Calculations on NaLiMn2Se4 [Pm] with HSE06 hybrid DFT yield a magnetic moment of 1.00 μB/atom.
Calculations on LaTiAl2O6 [P4/mmm] with DFT (PBE) yield a magnetic moment of 0.10 μB/atom.
With DFT (PBEsol), we obtain for MnPtNi6 [Pmm2] (on the lattice of MnCoNi6) a magnetic moment of 0.86 μB/atom.
With r2SCAN meta-GGA, we obtain for MnIr3 [P6_3/mmc] (remark: not the ground state) a magnetic moment of 0.53 μB/atom.
With DFT (PBE), we obtain for TaVTe8 [P422] (+3.6% biaxial strain in the (110) plane) a magnetic moment of 0.09 μB/atom.
With DFT (PBEsol), we obtain for HfCrN2 [P4/mmm] a magnetic moment of 0.72 μB/atom.
With DFT (PBEsol), we obtain for Pt2Co3Ni3 [P4mm] a magnetic moment of 1.00 μB/atom.
Experiment gives unstrained Fe3NiN (Pm-3m) a saturation moment per atom of 1.43 μB (powder). With DFT-LDA, we obtain for antiperovskite Fe3NiN (-0.75% uniaxial strain along [110]) a magnetic moment of 1.21 μB/atom.
In the lab, FeRh (Pm-3m) shows a saturation moment per atom of 1.85 μB (CsCl-type, polycrystal, 52.0 at.% Rh; high-temperature ferromagnetic phase, extrapolated to 0 K, magnetization). With r2SCAN meta-GGA, we obtain for B2 iron rhodium [Pm-3m] a magnetic moment of 2.20 μB/atom.
As measured, BaRuO3 (3C cubic perovskite, Pm-3m) at ambient pressure has a saturation moment per atom of 0.16 μB. With optB86b-vdW, we obtain for cubic perovskite barium ruthenium trioxide (at 8 GPa) a magnetic moment of 0.21 μB/atom.
Calculations on CoPtAl2 [P4/mmm] (on the lattice of CoNiAl2) with DFT (PBE) yield a magnetic moment of 0.18 μB/atom.
With r2SCAN meta-GGA, we obtain for RuFe2Pt [P4/mmm] a magnetic moment of 0.00 μB/atom.